- tetragonal In2ZnRh4Fe (P4/mmm): PBEsol net magnetic moment 0.5 μB/atom
- monoclinic NiOF3 (C2/m): HSEsol (remark: doubtful: the run may have ended in a false, metastable or unconverged electronic or spin state) net magnetic moment 0.4 μB/atom
- orthorhombic NiPd2Fe8Mn (Pmm2), +2.4% uniaxial strain along [001], other dimensions held: PBEsol (remark: doubtful) net magnetic moment 1.4 μB/atom
- tetragonal Au2NiFe (P4mm): LDA net magnetic moment 0.8 μB/atom
- tetragonal Pd6RhMn (P4/mmm): r²SCAN (remark: doubtful) net magnetic moment 0.0 μB/atom
- Mn2HfZr2S8 (C2/m): PBEsol net magnetic moment 0.7 μB/atom
- Ca2VO4 (Pbam), spins ferromagnetic: BLYP net magnetic moment 0.1 μB/atom
- Ba2CuFeO3S (P4/nmm), -3.6% biaxial strain in the (100) plane, other dimensions held: LAK net magnetic moment 0.6 μB/atom
- PbFe4As10O22 (P-1), +1% biaxial strain in the (001) plane: r2SCAN+rVV10 (remark: not the ground state) net magnetic moment 0.5 μB/atom
- monoclinic MnGaLi2Se4 (P2/m), spins alternating (100) planes: LDA net magnetic moment 0.0 μB/atom
- orthorhombic Ni5CoFeMn (Amm2): LDA net magnetic moment 1.2 μB/atom
- NpCo2 (Fd-3m), +2.25% biaxial strain in the (001) plane, other dimensions held: PBEsol net magnetic moment 0.0 μB/atom
- rhombohedral MoAg2Br6 (R-3), -0.5% uniaxial strain along [11-20]: LDA net magnetic moment 0.2 μB/atom
- tetragonal EuSi2 (I41/amd): HSE06 net magnetic moment 2.3 μB/atom
- KFeSe2 (C2/c): AM05 net magnetic moment 0.0 μB/atom
- tetragonal Fe5Ge (P4/mmm): r2SCAN+SOC net magnetic moment 2.2 μB/atom
- tetragonal In4CoMn3 (P4/mmm): rSCAN net magnetic moment 1.3 μB/atom
- tetragonal GaNi2Co (P4/mmm): HSE06 net magnetic moment 0.6 μB/atom
- Pt3Co5Pd2 (P3m1), on the lattice of Fe3Co5Pd2: mTASK net magnetic moment 1.2 μB/atom
- tetragonal CrCu2GeSe4 (I-42m): MS-B86bl net magnetic moment 0.5 μB/atom
- orthorhombic SnCoFeCuGe (Pmma), spins up-down-up-down: HSE06 net magnetic moment 0.0 μB/atom
- orthorhombic Ni3Co3FeMn (Cccm): PBEsol net magnetic moment 1.4 μB/atom
- Mn2AlPt (P4/mmm): r²SCAN (remark: not the ground state) net magnetic moment 1.8 μB/atom
- cubic perovskite FeSrO3, -1% biaxial strain in the (111) plane: PBEsol net magnetic moment 0.7 μB/atom; vs observed: unstrained FeSrO3 (Pm-3m): saturation moment per atom = 0.7 μB (in a saturating field, 4 K, pulsed-field magnetization along [111])